Compound	Space group	Case	Method	Remark	Result	experiment
V2RuNi3	No. 123	-	r²SCAN	-	density of states within about 0.2 eV of the Fermi level 1.214 states/eV per atom; shear modulus (Hill average) 105.2 GPa; Young's modulus (Hill average) 275.7 GPa; elastic constant C11 418.7 GPa; elastic constant C12 124.7 GPa; elastic constant C13 183.1 GPa	-
SrCaNb2O6	No. 121	-	GGA-PBEsol	-	density of states within about 0.2 eV of the Fermi level 0.278 states/eV per atom	-
Sr2SnH8	No. 12	-	PET-MAD-S 1.6+D3(BJ) (machine-learned potential)	-	lowest optical phonon at the zone centre (negative if imaginary) 90.04 cm⁻¹	-
MgY2Ag	No. 38	-	AM05	doubtful: it includes the strain energy of another functional's geometry	formation energy -0.10 eV per atom	-
NbIrSi	Pnma	-	rev-vdW-DF2	-	density of states within about 0.4 eV of the Fermi level 0.395 states/eV per atom	-
C18H16N2O4	No. 2	at 1.5 GPa	r2SCAN+D3(BJ)-ATM	-	calculated smallest direct gap 2.760 eV	-
Al5N2PAs2	No. 160	R3m configuration, 40% heteroatomic pairs	GGA-PBEsol	-	energy relative to the R3m order with 20% unlike pairs -0.241 meV/atom	-
Hf2Cr	No. 12	-	GGA-PBEsol	-	lowest optical phonon at the zone centre (negative if imaginary) 86.22 cm⁻¹	-
SnGeO4	No. 65	(100) biaxial strain, ε = -1.2%	evGW0@PBEsol	-	calculated band gap 3.41 eV	-
C10H24Cu2N4O8	No. 2	at 0.5 GPa	rev-vdW-DF2+U	not the ground state	magnetic moment 0.04 μB per atom	-
Zn2Cd2SSeTe2	No. 38	-	HSE06@PBE	-	calculated band gap 1.33 eV	-
iron monoxide	No. 194	120° spin-spiral state	LDA+U	-	magnetic moment 0.00 μB per atom	-
MnFe3Ni8	No. 69	-	MACE-MPA-0 (machine-learned potential)	-	formation energy -0.06 eV per atom	-
Ba3N2	C2/m	-	MACE-MPA-0 (machine-learned potential)	-	volume 30.8 Å³ per atom	-
BaMn4O7	P63/m	-	HSE12s	not the ground state	magnetic moment 1.33 μB per atom	-
LuFeSi	No. 62	-	PET-OMat-S (machine-learned potential)	-	lowest optical phonon at the zone centre (negative if imaginary) 89.98 cm⁻¹	-
C18H8N4O2	No. 12	uniaxial strain ε = +1% along [100]	rVV10	doubtful	hole mass (harmonic mean over directions) 1.856 m_e	-
VPtS3Se	Pm	on the lattice of SnPtS3Se	r2SCAN+rVV10	-	refractive index at 193 nm 1.320; extinction coefficient at 193 nm 1.286	-
Ti2NbSb	No. 40	-	GGA-PBEsol	-	volume 17.4 Å³ per atom	-
ferroelectric lithium metatantalate	-	-	GGA-PBEsol	-	lowest optical phonon at the zone centre (negative if imaginary) 140.6 cm⁻¹; mean electronic relative permittivity 5.188; long-wavelength refractive index (mean over directions) 2.278; birefringence (extraordinary less ordinary index) 0.032	electronic permittivity 4.75 (single crystal, at 500 nm, along c, square of index near 500 nm, not long-wavelength limit), refractive index 2.176 (trigonal, at 633 nm), size of the birefringence 0.006 (single crystal, at 589 nm)
LiZrPdAl	P-43m	-	r²SCAN	-	formation energy -0.54 eV per atom	-
Ti3RuCoCu	No. 139	(001) biaxial strain, ε = -0.75%	r²SCAN	-	lattice constant a 4.267 Å; lattice constant c 18.48 Å; density 7.249 g/cm³; mean distance to the nearest neighbour 2.618 Å; shortest distance from Cu to its first shell of neighbours 2.649 Å; longest distance from Cu to its first shell of neighbours 3.087 Å	-
Y2Ni4AlGe3	No. 115	-	HSE	-	density of states within about 0.2 eV of the Fermi level 0.437 states/eV per atom	-
C28H30O2S2	P-1	at 1.5 GPa	HSE06+D3(BJ)	-	volume 8.5 Å³ per atom	C28H30O2S2 (P-1) at ambient pressure: volume 9.95 Å³/atom (293 K, diffraction)